DFT results

As measured, unstrained Pb2FeTaO6 (alloy, R3m) has an ordered moment of 3.08 μB (for Fe, 10 K, neutron powder diffraction). At the DFT-LDA level, Pb2FeTaO6 (lead iron tantalum oxide) (space group P4/mmm) (+2.4% biaxial strain in (001), no Poisson relaxation) (remark: not the ground state) shows a density of states N(E) averaged over approximately EF ± 0.2 eV of 0.314 states/eV per atom, a spin polarisation of the electronic states near the Fermi level of -46.49 % and a maximum local spin moment of 3.251 Bohr magnetons.
In the lab, CoFe (Pm-3m) at ambient pressure shows an ordered moment of 2.9 μB (for Fe, ordered alloy, neutron diffraction and magnetometer). At the PW91 level, B2 CoFe (space group Pm-3m) (at p = 7.5 GPa) shows a density of states N(E) averaged over approximately EF ± 0.2 eV of 0.728 states/eV per atom, a spin polarisation of the electronic states near the Fermi level of -62.11 % and a maximum local spin moment of 2.769 Bohr magnetons.
According to PBE+D3(BJ), NbSSe (space group P63mc) has a density of states N(E) averaged over approximately EF ± 0.2 eV of 0.905 states/eV per atom, a G_VRH of 22.81 GPa, a Hill Young's modulus EH of 59.86 GPa, a single-crystal elastic constant C11 of 163.6 GPa, a single-crystal elastic constant C12 of 55.30 GPa and a single-crystal elastic constant C13 of 10.21 GPa.
At the GGA-PBEsol level, Ta2VC3 (tantalum vanadium carbide) (space group Immm) (+1.5% isotropic strain within the (100) plane) shows a density of states N(E) averaged over approximately EF ± 0.2 eV of 0.423 states/eV per atom.
According to GGA-PBEsol, As2Cl2Li3Nb (space group Fmm2) (at p = 3 GPa) (remark: doubtful) has a density of states N(E) averaged over approximately EF ± 0.2 eV of 0.361 states/eV per atom.
At the r²SCAN level, NbRu2Co intermetallic (space group P4/mmm) shows a density of states N(E) averaged over approximately EF ± 0.2 eV of 1.053 states/eV per atom, an average band velocity magnitude at EF of 3.955 10⁵ m/s, a G_VRH of 128.0 GPa, a Hill Young's modulus EH of 332.1 GPa, a single-crystal elastic constant C11 of 383.4 GPa and a single-crystal elastic constant C12 of 205.5 GPa.
At the GGA-PBE level, BiCl2N2Sb (space group Cmmm) (at p = 1.5 GPa) (remark: doubtful) shows a density of states N(E) averaged over approximately EF ± 0.2 eV of 0.265 states/eV per atom.
At the GGA-PBE level, CdPb2SeTe2 (space group I4mm) (remark: doubtful) shows a density of states N(E) averaged over approximately EF ± 0.2 eV of 0.070 states/eV per atom.